Calculated properties

Q: What does vdW-DF2 give for K2EuSiSe5 (space group P21/c) (remark: in its own antiferromagnetic order)?
A: The magnetic moment is 0.00 μB per atom.

Q: What does vdW-DF3-opt2 give for Mo2S3 (space group P21/m)?
A: The magnetic moment is 0.00 μB per atom.

Task: estimate the r2SCAN+D3 result for C15 TaCo2 (space group Fd-3m).
Answer: magnetic moment 1.03 μB per atom

Q: What does optB86b-vdW give for Co3Sn2S2 (space group R-3m)?
A: The magnetic moment is 0.14 μB per atom.
When it is measured, the saturation moment per atom is 0.1412 μB (single crystal, 50 K, saturation magnetisation from M-H loop).

Task: estimate the PBEsol result for rock-salt SmTe (space group Fm-3m) (4f electrons in the valence).
Answer: magnetic moment 2.97 μB per atom

Task: estimate the r2SCANh result for HfAu2 (space group I4/mmm).
Answer: magnetic moment 0.10 μB per atom

Q: What does B3LYP give for KEuGeS4 (space group P21)?
A: The magnetic moment is 0.86 μB per atom.

Task: estimate the PBE0 result for ZrMo2 Laves phase.
Answer: magnetic moment 0.05 μB per atom

Task: estimate the BLYP result for red bronze KMo3O9 (remark: it relaxed far from the starting structure).
Answer: magnetic moment 0.00 μB per atom

Task: estimate the SCAN result for YbAgGe (space group P-62m).
Answer: magnetic moment 0.00 μB per atom

Task: estimate the HSE06 result for Sr2CuO2Br2 (space group I4/mmm) (remark: in its own antiferromagnetic order).
Answer: magnetic moment 0.00 μB per atom

Q: What does optB88-vdW give for Sr (space group Fm-3m)?
A: The magnetic moment is 0.00 μB per atom.

Q: What does HSEsol give for perovskite GdMnO3?
A: The magnetic moment is 0.60 μB per atom.

Task: estimate the r2SCAN+D3 result for B20 FeGe (space group P213) (remark: in its own antiferromagnetic order).
Answer: magnetic moment 0.00 μB per atom
Experimentally, it has a net moment of 0.5 μB/atom (on a bulk sample).

Task: estimate the rev-vdW-DF2 result for BaV6O11 (space group P63/mmc).
Answer: magnetic moment 0.07 μB per atom

Task: estimate the vdW-DF2 result for full-Heusler Co2TiSi.
Answer: magnetic moment 0.50 μB per atom
When it is measured, the saturation moment per atom is 0.49 μB (L2_1).